First-principles data

LaRh [P2_1/m, No. 11] by DFT-HSE06 => volume 24 Å³ per atom
WMo [C2/m, No. 12] by EAM (force field) => volume 16 Å³ per atom
CuAl2-type AgIn2 by SevenNet-l3i5 (machine-learned potential) => volume 23 Å³ per atom [expt.: volume = 22.17 Å³/atom (diffraction)]
GaAl3N2As2 [P3m1] by DFT-PBEsol => volume 16 Å³ per atom
tetragonal LaVO4 [I41/amd] by PET-OMat-S (machine-learned potential) => volume 16 Å³ per atom [expt.: LaVO4 (P21/c): volume = 13.90 Å³/atom (293 K, diffraction)]
Fr2MoAgCl6 [Fm-3m, No. 225] by optB88-vdW => volume 28 Å³ per atom
InAl3N3As [Pm, No. 6] by DFT-PBEsol => volume 14 Å³ per atom
B20 PtAl [P2_13, No. 198] by r²SCAN-L => volume 15 Å³ per atom
CoMoCu [P4/nmm] by DFT-r2SCAN => volume 13 Å³ per atom
Ge5Si [I-4m2, No. 119], +0.8% biaxial strain parallel to (001) by rSCAN => volume 23 Å³ per atom
Sn3O4 [P21/c] by r²SCAN+rVV10 => volume 16 Å³ per atom
CaTlInBr4 [Cm] by DFT-PBEsol => volume 33 Å³ per atom